ZnTe (P-3m1) / r2SCAN+D3(BJ) / volume 28.1 Å³ per atom; vs experiment: ZnTe (F-43m): volume 28.22 Å³/atom (diffraction)
Ca2SnO4 (I4/mmm), at 16 GPa / PET-MAD-S 1.6 (machine-learned potential) / shear modulus (Hill average) 83.81 GPa / Young's modulus (Hill average) 220.8 GPa / elastic constant C11 375.2 GPa / elastic constant C12 86.72 GPa / elastic constant C13 128.5 GPa / elastic constant C33 377.5 GPa
CsLuCdSe3 (cesium lutetium cadmium selenide) (Cmcm), on the lattice of CsLuCdTe3 / PBEsol (remark: doubtful) / hole mass (harmonic mean over directions) 0.617 m_e
YCrRh6 (P4/mmm), on the lattice of YCrPt6 / PBEsol (remark: doubtful) / largest spin moment on one atom 0.433 μB / magnetocrystalline anisotropy (positive for an easy axis) 0.005 meV/atom / magnetocrystalline anisotropy per volume (positive for an easy axis) 0.048 MJ/m³
Ta-V compound Ta8V (I4/mmm) / MACE-MPA-0 (machine-learned potential) / elastic constant C44 41.62 GPa / Poisson's ratio (Hill average) 0.401 / longitudinal speed of sound in a polycrystal 4.016 km/s / transverse speed of sound in a polycrystal 1.631 km/s / elastic Debye temperature 210.9 K
CdTiBr6 (cadmium titanium bromide) (R-3) / PET-OMAD-S (machine-learned potential) (remark: without LO-TO splitting) / highest zone-center phonon 226 cm⁻¹
Al3InAs3Sb (Amm2) / SevenNet-l3i5 (machine-learned potential) / shear modulus (Hill average) 24.52 GPa / Young's modulus (Hill average) 64.45 GPa / Poisson's ratio (Hill average) 0.314 / Vickers hardness (empirical estimate) 3.702 GPa / longitudinal speed of sound in a polycrystal 4.655 km/s / transverse speed of sound in a polycrystal 2.422 km/s
W-Mo-Ni compound W2MoNi (Fm-3m) / BEEF-vdW (remark: without LO-TO splitting) / highest zone-center phonon 220 cm⁻¹
SbGa3Se4Te2 (Cm) / PET-MAD-S 1.6 (machine-learned potential) / volume 29.7 Å³ per atom
V2NiAl2B2 (vanadium nickel aluminum boride) (Cmmm) / SevenNet-l3i5 (machine-learned potential) / bulk modulus 172 GPa
Cu2SrGeSb2 (P-3m1), +2% biaxial strain in the (0001) plane / r2SCAN+SOC / density of states within about 0.2 eV of the Fermi level 0.122 states/eV per atom / energy relative to the unstrained cell 6.103 meV/atom / mean in-plane stress, positive in tension 2.104 GPa
xenon (R-3m), at 4 GPa / HSE06+D3 / theoretical band gap 7.69 eV; vs experiment: Xe (solid) at ambient pressure: band gap 9.28 eV (Wannier exciton series limit, exciton absorption spectra)
Co3NiAl2 (Cm) / r²SCAN / magnetic moment 0.82 μB per atom
Cd4HgSe5 (cadmium mercury selenide) (I-4) / Stillinger-Weber (force field) / lowest optical phonon at the zone centre (negative if imaginary) 82.18 cm⁻¹
SnSiSSe3 (P21/m) / rev-vdW-DF2 / volume 23.3 Å³ per atom
Cs2TeCl4I2 (I4/m) / r²SCAN / elastic Debye temperature 122.6 K